Calculated properties

Fe5CuSe6 in R-3, +1% biaxial strain in the (0001) plane by MACE-MPA-0 (machine-learned potential) → V/N 16.4 Å^3/atom
Li2AgSb in F-43m by GGA-PBEsol → V/N 17.5 Å^3/atom [expt.: volume = 17.83 Å³/atom (diffraction)]
NiCoO2 in R-3m by GGA-PBE → V/N 9.8 Å^3/atom
CoFe in Cmmm by EAM (force field) → V/N 11.4 Å^3/atom [expt.: CoFe (Pm-3m): volume = 11.66 Å³/atom (diffraction)]
ordered Mg0.5Zn0.5O in P3m1, -0.5% biaxial strain in the (0001) plane by rigid-ion Morse (force field) → V/N 11.8 Å^3/atom
ZrSe2 in P21/c by PBE+D3(BJ) → V/N 22.5 Å^3/atom
W2MoSe9 in Cmmm by PET-MAD-S 1.6 (machine-learned potential) → V/N 31.5 Å^3/atom
HgGa2S4 in Ama2, +2.4% biaxial strain in the (001) plane by GGA-PBEsol → V/N 23.0 Å^3/atom [expt.: unstrained HgGa2S4 (I-4): volume = 22.21 Å³/atom (diffraction)]
FeCoMn2 in F-43m, +2% biaxial strain in the (111) plane by GGA-PBE → V/N 11.8 Å^3/atom
Mg4GeSiO8 in P3m1, -1.5% biaxial strain in the (0001) plane by DFT-LDA → V/N 10.2 Å^3/atom
LuTlPI in R3m, -1.2% biaxial strain in the (0001) plane by PBE+D3(BJ) → V/N 29.5 Å^3/atom
CsW2N6 in Fd-3m by GGA-PBEsol → V/N 16.8 Å^3/atom